Calculated properties

Task: estimate the LC-ωPBE+SOC result for Pb<sub>2</sub>CdS<sub>2</sub>Se in Cm (+3% biaxial strain in the (001) plane).
Answer: computed electronic band gap 4.80 eV

Task: estimate the rVV10 result for ZrTe<sub>2</sub> in R-3m (+1.2% uniaxial strain along [11-20]).
Answer: computed electronic band gap 0.00 eV

Task: estimate the HSE06 hybrid DFT result for LaAgN in P4/nmm.
Answer: computed electronic band gap 0.00 eV

Task: estimate the TPSSh result for Na2LiTaS4 in P-42m (+1% uniaxial strain along [100]).
Answer: computed electronic band gap 4.03 eV

Q: What does DFT (PBEsol) give for rock salt HfN (+3.6% shear strain between [001] and [110])?
A: The computed electronic band gap is 0.00 eV.
When unstrained HfN (Fm-3m) is measured, the band gap is 0 eV (a metal, no gap).

Task: estimate the DD-RSH-CAM result for SrGa<sub>2</sub>O<sub>4</sub> in C2.
Answer: computed electronic band gap 6.70 eV
In experiments on SrGa2O4 (phase not stated), the optical gap is 4.7 eV (optical absorption).

Q: What does LAK give for Ru5Ge in P2/m?
A: The computed electronic band gap is 0.00 eV.

Q: What does r2SCAN+D3(BJ) give for Sc<sub>2</sub>SiGeSe<sub>6</sub> in R3?
A: The computed electronic band gap is 1.43 eV.

Q: What does PBEsol+DMFT give for MnZrF<sub>6</sub> in R-3?
A: The computed electronic band gap is 4.77 eV.

Task: estimate the PBEsol+D3(BJ) result for Ag<sub>2</sub>HgGeTe<sub>4</sub> in I-42m.
Answer: computed electronic band gap 0.00 eV

Task: estimate the HSE06 hybrid DFT result for Zn<sub>2</sub>SnSiAs<sub>4</sub> in I-42m (+1.6% biaxial strain in the (001) plane, other dimensions held).
Answer: computed electronic band gap 0.57 eV

Q: What does HSE06+D3 give for AtCl<sub>3</sub> in Cmc2<sub>1</sub> (+5.4% shear strain between [100] and [001]) (remark: doubtful: it relaxed to a cell whose proportions differ from the given one's by over 8%)?
A: The computed electronic band gap is 2.50 eV.

Q: What does DFT (PBEsol) give for Al3TaO7 in C2221?
A: The computed electronic band gap is 2.88 eV.

Task: estimate the mTASK result for Zn<sub>2</sub>CdO<sub>3</sub> in Cmc2<sub>1</sub>.
Answer: computed electronic band gap 1.54 eV

Q: What does HSE06 hybrid DFT give for LaAu<sub>2</sub>InO<sub>4</sub> in P-3m1?
A: The computed electronic band gap is 1.39 eV.

Task: estimate the GW (G0W0@HSE06) result for Li<sub>2</sub>BiIO<sub>6</sub> in Fm-3m.
Answer: computed electronic band gap 3.15 eV

Task: estimate the SCAN+rVV10 result for AgCuMgSiSe4 in I-4.
Answer: computed electronic band gap 1.10 eV

Q: What does rVV10 give for Sb3AsO4F4 in P1?
A: The computed electronic band gap is 3.02 eV.

Q: What does MS0 give for ScYAlN<sub>3</sub> in P-3m1?
A: The computed electronic band gap is 0.73 eV.

Task: estimate the B3PW91 result for GaAl<sub>3</sub>NAs<sub>3</sub> in P3m1.
Answer: computed electronic band gap 0.58 eV

Q: What does HISS give for CePdBi in P6<sub>3</sub>/mmc (on the lattice of CePdSb)?
A: The computed electronic band gap is 0.00 eV.

Q: What does r2SCAN meta-GGA give for ZnO in Pm-3n?
A: The computed electronic band gap is 1.38 eV.
As measured, ZnO (phase not stated) has a band gap of 3.4 eV (intrinsic, undoped).

Q: What does HISS+SOC give for TaPt in Pmma?
A: The computed electronic band gap is 0.00 eV.
Experiment gives TaPt (phase not stated) a band gap of 0 eV (a metal, no gap).

Q: What does PBE0 give for Ba<sub>2</sub>CaSeO<sub>6</sub> in Fm-3m?
A: The computed electronic band gap is 5.24 eV.

Q: What does r2SCAN0 give for CsYIn<sub>2</sub>I<sub>4</sub>Br<sub>2</sub> in P1 (+1% uniaxial strain along [001])?
A: The computed electronic band gap is 3.83 eV.

Q: What does HISS give for Mn<sub>3</sub>GaC in Pm-3m?
A: The computed electronic band gap is 0.00 eV.

Task: estimate the GW (G0W0@HSE06) result for Sr2SnO4 in Pbam.
Answer: computed electronic band gap 4.76 eV
Experiment gives Sr2SnO4 (Cmce) an optical gap of 4.6 eV (roughly, at an unstated temperature, by optical absorption).

Q: What does DFT-LDA give for Sc<sub>2</sub>IrGa in Fm-3m?
A: The computed electronic band gap is 0.00 eV.

Q: What does optB88-vdW give for LiHg<sub>2</sub>TlSe<sub>2</sub>S<sub>2</sub> in C2 (remark: doubtful: the gap is so narrow that the bands may be crossed or inverted)?
A: The computed electronic band gap is 0.14 eV.

Q: What does vdW-DF3-opt1 give for YScO<sub>3</sub> in Imma (at 15 GPa)?
A: The computed electronic band gap is 3.87 eV.
Experimentally, YScO3 (phase not stated) has a band gap of 5.8 eV (film, co-sputtered on Ge).

Task: estimate the PBEsol+SOC result for TiCoNiAl in Pmmm.
Answer: computed electronic band gap 0.00 eV

Task: estimate the HSE06 hybrid DFT result for Sc4HfCu in P4/mmm (on the lattice of Sc4HfAg).
Answer: computed electronic band gap 0.00 eV